DFT results

matlockite (PbFCl) [P4/nmm], -1.5% isotropic strain within the (001) plane by DFT (PBEsol) → computed band gap 3.2 eV; vs experimental value: unstrained PbFCl (P4/nmm): band gap 5.2 eV (single crystal, reflection spectroscopy)
Mo2WTaSe8 [P-6m2] by PBE+D3(BJ) → density of states within about 0.4 eV of the Fermi level 0.203 states/eV per atom
AlNi [P213] by r2SCAN meta-GGA → formation energy -0.6 eV/atom; vs experimental value: AlNi (β′, Pm-3m): formation enthalpy -118 kJ/mol (298 K)
NbBiLi2O6 [R-3], pressurized to 6 GPa by DFT (PBE) → lattice constant a 5.185 Å, lattice constant c 14.25 Å, density 6.185 g/cm³, mean distance to the nearest neighbour 1.940 Å, shortest distance from Nb to its first shell of neighbours 1.981 Å, longest distance from Nb to its first shell of neighbours 1.981 Å
Cu5Ni2 [R-3m], +2.4% isotropic strain within the (0001) plane by DFT-LDA → strain normal to the (0001) plane -1.769 %
ordered TiS1.25Se0.75 [P3m1] by PBE+D3(BJ) → formation energy -1.2 eV/atom
ordered HgS0.2Te0.8 [R3m] by PBEsol0 → computed smallest direct gap 0.592 eV
CdCuZnTe3 [Imm2], -0.5% uniaxial strain along [010] by DFT (PBE) → density of states within about 0.2 eV of the Fermi level 0.492 states/eV per atom
cubic TiBaO3 [Pm-3m] by r2SCAN meta-GGA (remark: doubtful: it includes the strain energy of another functional's geometry) → energy relative to the R3m structure 2.38 meV/atom
ordered BaZr0.5Ti0.5O3 [P4mm], uniaxial strain ε = -1% along [100] by DFT-LDA (remark: without LO-TO splitting) → highest zone-center phonon frequency 788 cm-1
CuCo2 [I4/mcm], pressurized to 9 GPa by MEAM (force field) → volume 12 Å³/atom
ordered Sn0.25Si0.75C [P-43m] by DFT-LDA → volume 11 Å³/atom
ordered Ba0.5Ca0.5HfO3 [Pm], uniaxial strain ε = +2.25% along [010] by HSE06@PBE → computed band gap 5.2 eV
Bi4Ga4CdNi [C222], pressurized to 4.5 GPa by DFT (PBE) → volume 24 Å³/atom
In2Ge2O5 [P-3m1] by r²SCAN+rVV10 → formation energy -1.2 eV/atom
fcc Pb by DFT (PBEsol) → volume 30 Å³/atom; vs experimental value: volume 30.32 Å³/atom (diffraction)
NiPt [R-3m] by AM05 → net magnetic moment 0.5 μB/atom; vs experimental value: Ni0.5Pt0.5 (alloy, Fm-3m): saturation moment per atom 0.22 μB (average moment per atom)
MoC [P3m1] by DFT (PBE) → density of states within about 0.4 eV of the Fermi level 0.440 states/eV per atom
MgB2Cl8 [P-3m1] by PET-OMat-S+D3(BJ) (machine-learned potential) (remark: without LO-TO splitting) → highest zone-center phonon frequency 756 cm-1
ordered HfTa0.5Nb0.5N2 [P-6m2] by DFT (PBEsol) → formation energy -1.6 eV/atom
A15 Ta3Si by DFT (PBEsol) → lowest optical phonon at the zone centre (negative if imaginary) 43.44 cm⁻¹
PbSiBi2 [P3m1] by r2SCAN meta-GGA → density of states within about 0.2 eV of the Fermi level 0.235 states/eV per atom, mean Fermi velocity 7.111 10⁵ m/s
Mn3TeO6 [R3] by RPBE (remark: doubtful: it includes the strain energy of another functional's geometry) → formation energy -1.0 eV/atom
CsNaTe [P4/nmm] by DFT (PBE) → mean electron effective mass 0.27 m_e